crystal, symmetry, system, theory, remark, mean atomic volume [A^3/atom], expt.
orthorhombic ordered In0.5Al0.5N, "Pmc2_1, #26", -, LDA, -, 12.5, -
orthorhombic C, "Cmcm, #63", -, GFN1-xTB (tight binding), -, 6.0, "C (Fd-3m): volume 5.67 Å³/atom (303 K, diffraction)"
orthorhombic Co3GeSi2, "Cmmm, #65", -, PET-OMat-S (machine-learned potential), -, 11.4, -
monoclinic Sn3CuAu2, "C2/m, #12", +1% biaxial strain in the (001) plane, GGA-PBE, -, 22.5, -
monoclinic Ga4ScYN6, "Cm, #8", +2.4% biaxial strain in the (001) plane, MACE-MPA-0 (machine-learned potential), -, 13.3, -
cubic Cs2SeBr6, "Fm-3m, #225", +2.4% uniaxial strain along [111], GGA-PBEsol, -, 34.3, -
rhombohedral Y2La4O9, "R3, #146", +1% biaxial strain in the (0001) plane, GGA-PBEsol, -, 15.2, -
cubic AlLa3, "Pm-3m, #221", -, GGA-PBEsol, -, 29.1, -
4H-Ge, -, -4.5% biaxial strain in the (0001) plane, Tersoff (force field), -, 21.1, unstrained Ge (Fd-3m): volume 22.63 Å³/atom (diffraction)
orthorhombic HfAl2PbO6, "Imm2, #44", -1% biaxial strain in the (010) plane, GGA-PBE, -, 10.7, -
monoclinic ordered In0.125Ga0.75Al0.125N, "Pm, #6", -1% biaxial strain in the (010) plane, GGA-PBEsol, -, 11.6, -
orthorhombic Ta3CN2, "Amm2, #38", -, SevenNet-l3i5 (machine-learned potential), -, 11.1, -
rhombohedral AuInCu6S4, "R-3, #148", -1% biaxial strain in the (10-10) plane, PET-OMAD-S (machine-learned potential), "doubtful: the cells may differ in a second way, such as a distortion that only some of them made, so their differences needn't come from the stated change", 15.5, -
tetragonal GeSb2Se4, "I-4m2, #119", at 1 GPa, r²SCAN, -, 25.7, -
orthorhombic Zr2Sr2O3S3, "Pmmm, #47", -, SevenNet-0 (machine-learned potential), -, 19.9, -
rhombohedral Zn4MnSe5, "R3m, #160", -, GGA-PBEsol, -, 22.8, -
SnSi6C4Ge3, R3m, -, AM05, -, 14.6, -
W7Nb, P-4m2, -, GGA-PBEsol, -, 16.1, -
cubic Ti, "Im-3m, #229", -, GGA-PBE, -, 17.3, "volume 17.68 Å³/atom (298 K, diffraction)"
cubic Na3SI, "Pm-3m, #221", started as Pm-3m, GGA-PBE, -, 30.3, -
tetragonal Hg2CuMn, "P4/mmm, #123", -, LDA, -, 15.0, -
orthorhombic MnFeCuO4, "Cmcm, #63", -, PBE+U, -, 11.1, -
CuPt-ordered InSb0.5As0.5, -, -1.2% biaxial strain in the (0001) plane, PET-OMat-S (machine-learned potential), -, 32.5, -
trigonal Pb6SeTe5, "P-3m1, #164", -2% uniaxial strain along [11-20], SevenNet-l3i5 (machine-learned potential), -, 34.2, -